Computed values

[r²SCAN+rVV10] VPtSe4 [P-3m1]: cell volume per atom = 21.0 Å³/atom
[PBE] InGa2Al2As5 [Cm], +2% biaxial strain in the (001) plane: cell volume per atom = 25.3 Å³/atom
[SevenNet-l3i5 (machine-learned potential)] LaYAl2O6 [R32]: cell volume per atom = 10.8 Å³/atom
[MACE-MPA-0 (machine-learned potential)] Hf2TiCrN4 [P2/m], +1.5% biaxial strain in the (100) plane: cell volume per atom = 10.6 Å³/atom
[PBE] LuZnTlC2 [P-4m2]: cell volume per atom = 18.4 Å³/atom
[rigid-ion Morse (force field)] theta-Al2O3 [C2/m]: cell volume per atom = 8.9 Å³/atom [lab value: volume 9.37 Å³/atom (diffraction)]
[EAM (force field)] ZrTaCu2 [P4mm], at 4 GPa: cell volume per atom = 14.9 Å³/atom
[LDA] Sn4SiGe3 [P3m1]: cell volume per atom = 27.8 Å³/atom
[PET-MAD-S 1.6 (machine-learned potential)] WMoSiN [Pmm2], +2% uniaxial strain along [010]: cell volume per atom = 12.9 Å³/atom
[LAK] Zn4SnSiO8 [F-43m]: cell volume per atom = 10.9 Å³/atom
[PBE] fluorite TiO2 [Fm-3m]: cell volume per atom = 9.4 Å³/atom [lab value: TiO2 (P42/mnm): volume 10.40 Å³/atom (diffraction)]
[PBEsol] SbGaAs2 [Cm]: cell volume per atom = 25.2 Å³/atom
[PBE] Sc5AlN6 [C2/m]: cell volume per atom = 11.0 Å³/atom
[LDA] ScGeSbTe4 [I-4m2]: cell volume per atom = 28.9 Å³/atom
[SevenNet-0 (machine-learned potential)] zinc-blende NbN [F-43m]: cell volume per atom = 13.7 Å³/atom [lab value: NbN (Fm-3m): volume 10.47 Å³/atom (diffraction)]
[PBEsol] InGa4AlAs6 [R3]: cell volume per atom = 23.5 Å³/atom